Simulation summary

Crystal & Symmetry & System & Method & Remark & Result & expt. \\
\hline
ordered GaSe0.75S0.25 & P3m1 & -2% isotropic strain within the (0001) plane & PBE+D3(BJ) & - & unit cell dimension a 3.663 Å; lattice parameter c 15.92 Å; ρ 4.916 g/cc; ⟨dNN⟩ 2.430 Å; shortest S–neighbor distance in the first coordination shell 2.372 Å; distance from S to its farthest first-shell neighbor 2.372 Å & - \\
ordered MgTe0.5S0.5 & Cm & - & r²SCAN & - & calculated bandgap 3.14 eV & - \\
Pb2HfSnO6 & Fm-3m & - & r²SCAN & - & average volume per atom 13.8 Å3/atom & - \\
Lu4IrAuAg2 & R-3m & uniaxial strain ∥ [0001]: -3.6% & PBEsol & - & density of states N(E) averaged over approximately EF ± 0.2 eV 0.554 states/eV per atom; energy relative to the unstrained structure 12.54 meV/atom; applied uniaxial stress (σ > 0 for tension) -5.695 GPa & - \\
ZnO & - & +1.5% isotropic strain within the (0001) plane & PW91 & - & energy relative to the unstrained structure 3.499 meV/atom; mean biaxial stress (tension positive) 3.151 GPa & - \\
Pb2SnTiO6 & Amm2 & - & SevenNet-0 (machine-learned potential) & - & GH 26.22 GPa; Hill-averaged Young's modulus 72.51 GPa & - \\
Pb2SeCTe5 & P3m1 & P = 2 GPa & LDA & - & average volume per atom 26.5 Å3/atom & - \\
AgCrSe2 & R3m & -3% biaxial strain in the (11-20) plane & PET-OMat-S (machine-learned potential) & - & average volume per atom 20.9 Å3/atom & unstrained AgCrSe2 (R3m): volume = 20.66 Å³/atom (4 K, diffraction) \\
rock salt AgF & Fm-3m & +2.25% isotropic strain within the (001) plane & WC & - & average electron speed at the Fermi level 2.204 10⁵ m/s & - \\
BN & - & nanosheet & HSE06@PBE & - & conduction band minimum below the vacuum level 0.98 eV & - \\
RhCo & P3m1 & - & MACE-MPA-0 (machine-learned potential) & - & C44 95.57 GPa; Poisson's ratio (Voigt–Reuss–Hill average) 0.288; longitudinal wave velocity of the polycrystalline aggregate 6.068 km/s; polycrystalline transverse sound velocity 3.312 km/s; elastic Debye temperature θD 469.1 K & - \\
calcite-type MgCO3 & - & -1.5% isotropic strain within the (11-20) plane & MACE-MPA-0 (machine-learned potential) & - & average volume per atom 9.5 Å3/atom & unstrained MgCO3 (R-3c): volume = 9.31 Å³/atom (297 K, diffraction) \\
PtPbSeTe & P4/mmm & - & optB88-vdW & - & formation energy per atom -0.08 eV/atom & - \\
ordered In0.8Al0.2P & R3m & -1% isotropic strain within the (0001) plane & PET-OMat-S (machine-learned potential) & - & energy relative to the unstrained structure 2.139 meV/atom; mean biaxial stress (tension positive) -1.394 GPa & - \\
GaAs & - & - & GFN1-xTB (tight binding) & - & average volume per atom 24.1 Å3/atom & volume = 22.59 Å³/atom (diffraction) \\
InN & - & - & PBE0 & - & calculated bandgap 1.19 eV & band gap = 0.7 eV (300 K, direct) \\
β-GaN & - & - & PET-OMAD-S (machine-learned potential) & - & average volume per atom 11.4 Å3/atom & GaN (P63mc): volume = 11.52 Å³/atom (diffraction) \\
Ir3Si & Pm-3m & on the lattice of Ni3Si & PBE & - & ⟨dNN⟩ 2.480 Å; ⟨d⟩ from the Ir site to its 12 NNs 2.480 Å & - \\
Au2PdSn2Sb & P-4m2 & - & LAK & doubtful: it includes the strain energy of another functional's geometry & formation energy per atom 0.10 eV/atom & - \\
Be2C & Fm-3m & [110] axis strained by +3%, remaining dimensions unchanged & CHGNet 0.3.0 (machine-learned potential) & - & energy relative to the unstrained structure 3.778 meV/atom; applied uniaxial stress (σ > 0 for tension) 5.764 GPa & - \\
NiCuAl2 & Cmmm & - & SevenNet-l3i5 (machine-learned potential) & without LO-TO splitting & highest Γ-point phonon frequency 393 1/cm & - \\
lanarkite-type Pb2MoO5 & - & uniaxial strain ∥ [010]: +1% & r²SCAN & - & unit cell dimension a 14.19 Å; unit-cell parameter b 5.879 Å; lattice parameter c 7.350 Å; ρ 6.979 g/cc; ⟨dNN⟩ 1.977 Å; shortest O–neighbor distance in the first coordination shell 1.767 Å & Pb2MoO5 (C2/m): a = 14.217, b = 5.787, c = 7.329 Å (powder X-ray diffraction, on the paper's own axes); unstrained Pb2MoO5 (C2/m): density = 7.1 g/cm³ (single crystal) \\
4H-ZnS & P63mc & +0.8% isotropic strain within the (0001) plane & PBE & - & calculated minimum direct band gap 2.216 eV & unstrained ZnS (4H, P63mc): band gap = 3.85 eV \\
Ba2InSbSe5 & Cmc21 & -1.5% isotropic strain within the (001) plane & LDA & - & calculated bandgap 0.74 eV & unstrained Ba2InSbSe5 (Cmc21): band gap = 1.92 eV (powder) \\